DFT results

bismuth triborate (BiB₃O₆) (space group I4̄2d) | DFT-r2SCAN | theoretical band-gap energy 4.16 eV; vs experiment: BiB3O6 (C2): band gap = 4.55 eV (single crystal)
AuIn₂ (space group Fm3̄m) | DFT-PBEsol | magnetization M 0.00 μ_B/atom
SrLuRuH₅ (space group Imm2) | DFT-r2SCAN | formation energy per atom -0.55 eV atom⁻¹
wurtz-stannite AgCd₂GaSe₄ (space group Pmn2₁) | DFT-HSE06 | theoretical smallest valence-to-conduction band separation at the same k-point 1.53 eV; vs experiment: band gap = 1.7 eV (293 K, optical absorption edge)
AgIn2SbBr6 (space group Fm-3m) | r²SCAN+rVV10 | ρ 4.71 g/cm³ | E_hull (compound itself excluded from the hull) 226 meV/atom | cohesion energy 2.59 eV atom⁻¹
rubidium tantalate (RbTaO₃) (space group R3̄) | DFT-HSE06 | theoretical smallest valence-to-conduction band separation at the same k-point 6.04 eV
filled skutterudite ThFe₄P₁₂ | DFT-r2SCAN | volume 13.9 Å3/atom; vs experiment: volume = 13.96 Å³/atom (diffraction)
PbWO₃(TeO₃) (space group Cm) | DFT-r2SCAN | ρ 7.80 g/cm³ | E_hull (compound itself excluded from the hull) 3 meV/atom | cohesion energy 5.08 eV atom⁻¹
LiTlSe (space group P4/nmm) | DFT (LDA) | ρ 7.30 g/cm³
NaYGa₄ (space group P6̄m2) | DFT-r2SCAN | ρ 5.49 g/cm³ | cohesion energy 3.25 eV atom⁻¹ | density of states at the Fermi level 0.07 per eV per atom
CuI (space group P3m1) | r²SCAN+D4 | electron density-of-states effective mass 0.26 m₀ | minimum CB to CB+1 separation ΔE_min around the CBM 0.64 eV | m*e along the lightest axis 0.19 m₀ | heaviest principal electron mass 0.31 m₀ | CB to CB+1 separation ΔE at the CBM k-point 1.02 eV | density of states effective mass of holes mdh 3.64 m₀; vs experiment: CuI (γ, zincblende, F-43m): electron mass = 0.3 m_e
rubidium oxide (Rb₂O) (space group P3̄m1) | rev-vdW-DF2 | sliding barrier ΔE_slide 2.03 meV/Å² | interlayer sliding barrier (at the harder gap if there are two) 2.03 meV/Å²
Pd2Te (space group P4/nmm) | DFT-r2SCAN | volume 18.6 Å3/atom
Zn14As2S17 (space group Cm) | the Wannier-Mott model (on r²SCAN's masses and permittivity) (remark: by the Wannier-Mott model) | theoretical exciton binding energy Eb accounted for in the optical band gap 0.39 eV
Cu2IBr (space group P-4m2), temperature: 300, carriers: holes, doping: 19 | derived from HSE06 and from r²SCAN's bands with HSE06's correction to the gap (with spin-orbit coupling) | theoretical band gap with SOC 2.24 eV
Ca₂ZnN₂ (space group I4/mmm), Na dopant on a Ca site (Na_Ca) | a hydrogen-like model (on r²SCAN+rVV10's band mass) (remark: a hydrogen-like estimate) | acceptor energy level EA measured from the top of the valence band 0.08 eV | trap depth of the deepest defect level, relative to the nearest band edge 0.08 eV
Pd₂GaAl₂ (space group P3̄m1) | DFT-PBE | volume 16.4 Å3/atom
lithium hydrosulfide (LiSH) (space group R3m) | r²SCAN+rVV10 | ρ 1.44 g/cm³ | E_hull (compound itself excluded from the hull) 70 meV/atom | cohesion energy 3.14 eV atom⁻¹; vs experiment: LiSH (P42/mmc): density = 1.38 g/cm³
Li₂MoO₄·H₂O (space group P2₁) | DFT-PBEsol | ρ 2.62 g/cm³
Y₄PdS₄ (space group I4/m) | a learned potential, on a structure that the potential relaxed and DFT didn't | MLIP-relaxed volume (no DFT relaxation) 23.15 Å3/atom | MLIP formation energy (MLIP-relaxed structure, no DFT relaxation) -1.900 eV atom⁻¹ | MLP-predicted formation energy with respect to competing phases for a structure relaxed by the MLP only, without DFT 234 meV/atom
Zr₂Pd₂GaBi (space group P4̄m2) | DFT-r2SCAN | incompressibility 124 GPa
thallium antimony sulfide (TlSbS₂) (space group R3̄m) | DFT-HSE06 | theoretical smallest valence-to-conduction band separation at the same k-point 0.35 eV; vs experiment: TlSbS2 (P-1): smallest direct gap = 1.69 eV (300 K, reflectivity)
CaZnNI (space group Pnma) | DFT-r2SCAN | ρ 4.07 g/cm³ | E_hull (compound itself excluded from the hull) 63 meV/atom | cohesion energy 3.38 eV atom⁻¹
La2AlSiH3 (space group Pm) | DFT-r2SCAN | volume 16.2 Å3/atom